compound	symmetry	case	experiment	method	remark	result
Ti₄NbN₅	#12	under uniaxial strain of -2% in the [100] direction	-	GGA-PBE	-	calculated band gap 0.00 eV
GaSBr	Pmmn	-1.2% uniaxial strain along [010]	-	DFT-LDA	-	energy relative to the unstrained cell 0.683 meV/atom; uniaxial stress, positive in tension -0.856 GPa
CsBaClI₂	#123	-	-	GGA-PBE	-	energy of formation -1.94 eV/atom
CoAgAl₂	#156	-	-	MACE-MPA-0 (machine-learned potential)	-	shear modulus (Hill average) 36.84 GPa; Young's modulus (Hill average) 99.38 GPa; elastic constant C11 159.7 GPa; elastic constant C12 85.89 GPa; elastic constant C13 75.17 GPa; elastic constant C33 194.6 GPa
Ca2SbPO6	Fm-3m	-	-	MACE-MPA-0 (machine-learned potential)	-	volume 12.4 Å³/atom
tritin tetranitride	#159	-	Sn3N4 (γ, spinel, Fd-3m): density = 7.42 g/cm³	GGA-PBEsol	-	density 5.788 g/cm³; mean distance to the nearest neighbour 2.030 Å; lattice constant a 9.106 Å; lattice constant c 6.587 Å; mean distance from the Sn site to its 4 nearest neighbours 2.041 Å
NbTi₂MoC₄	#35	-	-	MACE-MPA-0 (machine-learned potential)	-	lowest optical phonon at the zone centre (negative if imaginary) 113.7 cm⁻¹
WMoN2	P-6m2	-1.2% biaxial strain in the (0001) plane	-	vdW-DF-C09	-	density of states within about 0.4 eV of the Fermi level 0.467 states/eV per atom
barium copper sulfide fluoride	#129	using the BaCuSeF cell parameters	unstrained BaCuSF (P4/nmm): band gap = 3.2 eV (optical measurement)	HSE	-	calculated band gap 2.73 eV
Hg₄Se₃Te	#156	-	-	SevenNet-0 (machine-learned potential)	-	energy of formation -0.20 eV/atom
anti-CdI2-type ditantalum carbide	-	-	-	GGA-PBE	-	density of states within about 0.2 eV of the Fermi level 0.235 states/eV per atom; mean Fermi velocity 4.496 10⁵ m/s
Ni₂SeTe	#187	-	-	revPBE	-	volume 17.3 Å³/atom
SnMgTe₂	#166	external pressure of 3 GPa	-	DFT-LDA	doubtful	density of states within about 0.2 eV of the Fermi level 0.081 states/eV per atom
Ge₂VSbS₅	#156	-	-	PET-OMat-S (machine-learned potential)	doubtful: it includes the strain energy of another functional's geometry	energy of formation -0.33 eV/atom
SnGe	P63/mmc	-	-	GGA-PBEsol	doubtful: it includes the strain energy of another functional's geometry	energy relative to the R-3m structure 45.92 meV/atom
HfSiC₂	#160	-	-	r²SCAN	without LO-TO splitting	top optical phonon 794 cm-1
InTe	Fm-3m	-	-	DFT-LDA	-	density of states within about 0.2 eV of the Fermi level 0.462 states/eV per atom; mean Fermi velocity 10.08 10⁵ m/s
SiGe	#156	external pressure of 1 GPa	Si0.5Ge0.5 (alloy, amorphous): optical gap = 1.43 eV (film, hydrogenated a-Si,Ge:H, about 50 at.% Ge, magnetron sputtered, Tauc plot)	GGA-PBEsol	-	calculated band gap 0.34 eV
LuNaSSe	#109	-	-	HSE06@PBE	-	calculated band gap 2.91 eV
NbTi3O8	C222	-	-	r²SCAN	-	largest spin moment on one atom 0.243 μB
HfNi₁₂Ga₃	#123	-1% equibiaxial strain in (001)	-	DFT-LDA	-	lattice constant a 3.517 Å; lattice constant c 14.12 Å; density 10.38 g/cm³; mean distance to the nearest neighbour 2.462 Å; shortest distance from Ni to its first shell of neighbours 2.453 Å; longest distance from Ni to its first shell of neighbours 2.574 Å
Sr₂RhO₂S₂	#44	-	-	GGA-PBE	-	lattice constant a 4.018 Å; lattice constant b 4.546 Å; lattice constant c 14.32 Å; density 4.750 g/cm³; mean distance to the nearest neighbour 2.291 Å; shortest distance from S to its first shell of neighbours 2.350 Å
Si5C3Ge2	R3m	-1% biaxial strain in the (0001) plane	-	DFT-LDA	-	density of states within about 0.2 eV of the Fermi level 0.236 states/eV per atom
AlC2N	Pmm2	-	-	GGA-PBEsol	-	volume 8.2 Å³/atom